With PBE, we obtain for B8 BeTe (remark: doubtful) a K0 of 98 GPa. In the lab, BeTe (zinc blende (B3), F-43m) shows a bulk modulus of 66.8 GPa (powder, 300 K).

With r2SCAN+rVV10, we obtain for MgSnO2 (P4mm) a hole effective mass (harmonic mean over directions) of 1.606 m₀.